Crystal, Symmetry, System, Functional, Remark, Result, observed
Ru2Ir, "P-3m1, #164", "(10-10) slab, film thickness 9.4 Å", v2-sregTM, -, electron work function 5.06 eV, -
BaSr5O6, "C2/m, #12", -, DFT-HSE06, -, calculated band gap 4.44 eV, -
MoMnCo2, "P4/mmm, #123", "neutral Mo monovacancy, 32-atom supercell, elemental reference states", r²SCAN+rVV10, doubtful: it includes the strain energy of another functional's geometry, formation energy E_f 3.05 eV, -
InAlAs2, "Amm2, #38", -, DFT-HSE06, -, N(E) within ~0.4 eV of EF 0.284 states/eV per atom, -
NbVO4, Pmc21, -, DFT-r2SCAN, -, maximum spin magnetic moment on a single atom 1.569 Bohr magnetons, -
Mg3ZnCd2S3Se3, Cm, -, DFT-r2SCAN, -, enthalpy of formation -1.19 eV/atom, -
BaSrLi2Bi2Te6, "Pm, #6", -, MACE-MPA-0 (machine-learned potential), -, bulk modulus 27 GPa, -
cubic Mg2Ge, -, -, DFT-PBEsol, -, bulk modulus 53 GPa, "bulk modulus = 54.6 GPa (single crystal, from measured single-crystal elastic constants)"